Relaxed structures from a DFT study of InP (F-43m) with Pb on 6.25% of the In sites (1.2×10²¹ cm⁻³); periodic array of neutral dopants, at the undoped r2SCAN+rVV10 lattice

They can include metastable forms, forms that only their symmetry keeps from distorting, and reference structures, such as a clean host or a free molecule. Many lattices were held, and may come from another functional.

A doped cell (In15PbP16, net moment 0.9 μB), relaxed in r2SCAN on the undoped crystal's lattice:
{"group": "I-43m", "cell": {"a": 11.771}, "sites": [["In", "6b", 0, 0, 0.5], ["In", "24g", 0.0002, 0.2521, 0.7479], ["P", "8c", 0.1322, 0.1322, 0.1322], ["P", "24g", 0.124, 0.124, 0.6254], ["Pb", "2a", 0, 0, 0]]}
